compound  space group  system  experimental value  theory  remark  result
Mo2 Ta3  No. 69  -  -  PBEsol  -  density of states within about 0.2 eV of the Fermi level 0.792 states/eV per atom
Hg2Zn2S3Se  P3m1  -  -  PBE  -  lowest optical phonon at the zone centre (negative if imaginary) 14.92 cm⁻¹
Pb2Cd2S3Se  P3m1  -  -  PBEsol  -  computed smallest direct gap 1.229 eV
ordered Ga₀.₅Al₀.₅  No. 166  -1% biaxial strain in the (0001) plane  -  rSCAN  doubtful: the k-mesh, or the interpolation on it, may be too coarse  energy relative to the unstrained cell 1.618 meV/atom; mean in-plane stress, positive in tension -1.512 GPa
Bi1 Co1 O6 Sr3  No. 167  -  -  PBE+U  -  net moment 0.0 μB/atom
anatase-type tin dioxide  No. 141  +2.4% biaxial strain in the (001) plane, other dimensions held  -  PET-OMat-S (machine-learned potential)  -  energy relative to the unstrained cell 15.00 meV/atom; mean in-plane stress, positive in tension 6.525 GPa
Ca2 O6 Ta1 Ti1  No. 225  -  -  MACE-MPA-0 (machine-learned potential)  -  bulk modulus 180 GPa
Ge1 N4 O2 Si1 Ti2  No. 1  +1% biaxial strain in the (001) plane, other dimensions held  -  PBEsol  doubtful  mean electron mass 2.85 m_e
C5 Ge1 Si5 Sn1  No. 8  -1% biaxial strain in the (001) plane  -  PBEsol  -  density of states within about 0.4 eV of the Fermi level 0.148 states/eV per atom; energy relative to the unstrained cell 2.000 meV/atom; mean in-plane stress, positive in tension -1.953 GPa
CuZn5O6  P3m1  -  -  SevenNet-0 (machine-learned potential)  -  volume 12 Å³/atom
Pb4 S2 Se1 Te1  No. 42  -  -  SevenNet-0 (machine-learned potential)  -  lowest optical phonon at the zone centre (negative if imaginary) -37.39 cm⁻¹
Mo2 O11 Ta2  No. 166  -  -  HSEsol  -  computed band gap 3.9 eV
A15 Mo₃Ga  -  at 3 GPa  Mo3Ga (Pm-3n) at ambient pressure: volume = 15.05 Å³/atom (2 K, diffraction)  PET-OMAD-S (machine-learned potential)  -  volume 15 Å³/atom
Ge3 Hf1 Si2  No. 156  -  -  PET-OMat-S (machine-learned potential)  -  volume 24 Å³/atom
ordered Mg₀.₆Zn₀.₄O  No. 71  -  -  PBE+D3(BJ)  -  computed smallest direct gap 3.037 eV
CsRbPtCl6  F-43m  at 1.5 GPa  -  PET-OMat-S (machine-learned potential)  -  volume 28 Å³/atom